When Na₂RbSbO₄ (space group I-42m) ((001) plane strained biaxially by +2%) is calculated with HSE06, the theoretical bandgap is 4.39 eV.
We ran WC on SrPb₂S₃ (space group P-3m1) and found that its lowest zone-centre optic mode frequency (negative when imaginary) is 50.69 cm⁻¹.
We ran PET-OMAD-S (machine-learned potential) on AlB2-type yttrium diboride (space group P6/mmm) and found that its elastic constant C44 is 153.9 GPa, its ν_VRH is 0.152, its longitudinal acoustic velocity (polycrystalline average) is 8.107 km s⁻¹, its speed of sound (shear waves, polycrystal) is 5.194 km s⁻¹ and its θD from elastic constants is 745.6 K.
We ran r2SCAN on MgLa2Zn (space group P4/mmm) and found that its ΔHf is -0.23 eV/atom.
We ran r2SCAN on ordered Si₀.₁₂₅Ge₀.₈₇₅ (space group P-4m2) (under an applied pressure of 2 GPa) and found that its lowest zone-centre optic mode frequency (negative when imaginary) is 74.30 cm⁻¹.
We ran PBEsol on SrLi₂Se₂ (space group P-3m1) and found that its static k value is 9.4.
When AuScTe₂ (space group R3m) is calculated with MACE-MPA-0 (machine-learned potential), the elastic constant C44 is 13.23 GPa, the ν_VRH is 0.366, the longitudinal acoustic velocity (polycrystalline average) is 3.164 km s⁻¹, the speed of sound (shear waves, polycrystal) is 1.454 km s⁻¹ and the θD from elastic constants is 158.1 K.
We ran HSE06 on MnW₂Se₄Te₂ (space group P3m1) (remark: not the ground state) and found that its mean density of states in a window of roughly ±0.2 eV centred on EF is 0.119 states/eV per atom, its electron spin polarization in an energy window around EF is 25.62 % and its maximum spin magnetic moment on a single atom is 3.859 Bohr magnetons.
When Zn₃Sr₂Ge (space group Pmm2) is calculated with HSE06, the theoretical bandgap is 0.00 eV.
We ran rVV10 on ordered Cs₀.₅Rb₀.₅I₀.₅Br₀.₅ (space group Imm2) and found that its electron band mass is 0.35 m_0.
When Al₃Ga₂InSe₃S₃ (space group P31m) is calculated with TPSSh (remark: doubtful: it includes the strain energy of another functional's geometry), the E_mix (ref. GaAlSeS and InAlSeS, both P3m1) is 1.200 meV per atom.
When SrPbS2 (space group P4/mmm) is calculated with ωB97X, the theoretical bandgap is 5.30 eV.
When unstrained SiO2 (amorphous) is measured, the electronic permittivity is 2.1. When unstrained SiO2 (quartz, P3121) is measured, the refractive index is 1.543 (single crystal, at 755 nm). When SiO2 (space group Ibam) (-1.2% biaxial strain in the (010) plane) is calculated with PBEsol, the lowest zone-centre optic mode frequency (negative when imaginary) is -55.78 cm⁻¹, the average high-frequency dielectric constant is 2.450 and the polarization-averaged long-wavelength refractive index is 1.565.
When Al₄P₃N (space group Pm-3m) is calculated with TM, the ΔHf is -0.21 eV/atom.
We ran r2SCAN on Sn₂CaK₂S₄ (space group C2/m) ((100) plane strained biaxially by +3.6%) and found that its strain-induced change in total energy is 7.093 meV per atom and its average in-plane stress (tensile positive) is 0.975 GPa.
We ran LDA on KAg3ZrSe4 (space group P-43m) and found that its orientationally averaged effective hole mass (harmonic average) is 0.588 m_0, its elastic constant C11 is 61.14 GPa, its elastic constant C12 is 30.15 GPa and its elastic constant C44 is -0.91 GPa.
When AlAgPdHf (space group F-43m) is calculated with r2SCAN, the mean density of states in a window of roughly ±0.2 eV centred on EF is 0.368 states/eV per atom and the average Fermi velocity is 5.497 10⁵ m/s.
We ran PBEsol+D3(BJ) on RbNaLi2Te2 (space group P4mm) and found that its theoretical bandgap is 1.82 eV.
When SrPdO3 (space group P63mc) is calculated with SevenNet-0 (machine-learned potential) (remark: without LO-TO splitting), the maximum zone-center phonon frequency (no LO-TO splitting) is 629 cm⁻¹.
We ran CAM-B3LYP on LaGe₂NbO₈ (space group I-4) and found that its elastic constant C33 is 234.0 GPa, its elastic constant C44 is 36.37 GPa, its ν_VRH is 0.355, its longitudinal acoustic velocity (polycrystalline average) is 6.749 km s⁻¹, its speed of sound (shear waves, polycrystal) is 3.203 km s⁻¹ and its θD from elastic constants is 477.8 K.
We ran PBEsol on Be₄KAs₃ (space group P4/mmm) (remark: doubtful) and found that its static k value is 15.8.
We ran LDA on CdPb₅S₅Se (space group P3m1) (uniaxial ε_[0001] = +2%, ε⊥ = 0) and found that its strain-induced change in total energy is 2.788 meV per atom and its σ_uniaxial (tensile > 0) is 1.815 GPa.
We ran HSE06 on Cu₂BaSb₂ (space group P4/nmm) and found that its theoretical bandgap is 0.00 eV.
When PbW₅ (space group Cmmm) is calculated with MACE-MPA-0 (machine-learned potential) (remark: without LO-TO splitting), the maximum zone-center phonon frequency (no LO-TO splitting) is 164 cm⁻¹.
Measurements on MgO (Fm-3m) find a volume of 9.33 Å³/atom (298 K, diffraction). When periclase (magnesium oxide) is calculated with AM05, the volume per atom is 9.4 Å³/atom.
We ran AM05 on ordered Na₀.₇₅Li₀.₂₅Cl (space group Imm2) and found that its orientationally averaged effective hole mass (harmonic average) is 1.362 m_0.
When ordered Cs₀.₅Li₂.₅Bi (space group P3m1) is calculated with r2SCAN (remark: without LO-TO splitting), the maximum zone-center phonon frequency (no LO-TO splitting) is 429 cm⁻¹.
When Ge7Sn9 (space group P3m1) is calculated with N12, the volume per atom is 29.6 Å³/atom.
We ran WC on HgMn₃S₂Se₂ (space group R3m) (remark: not the ground state) and found that its mean density of states in a window of roughly ±0.2 eV centred on EF is 0.216 states/eV per atom, its electron spin polarization in an energy window around EF is -67.25 % and its maximum spin magnetic moment on a single atom is 4.372 Bohr magnetons.
When BaTiWO6 (space group P312) is calculated with HSE06, the elastic constant C13 is 50.13 GPa, the elastic constant C33 is 107.6 GPa, the elastic constant C44 is 29.65 GPa, the ν_VRH is 0.325, the longitudinal acoustic velocity (polycrystalline average) is 5.108 km s⁻¹ and the speed of sound (shear waves, polycrystal) is 2.599 km s⁻¹.
Measurements on Pt2Ta (Cmcm) find a volume of 15.90 Å³/atom (diffraction). When Pt₂Ta (space group Cmcm) is calculated with LDA, the volume per atom is 15.7 Å³/atom.
We ran mBJ on Zn₃MgCd₂Te₆ (space group P1) and found that its theoretical bandgap is 2.21 eV.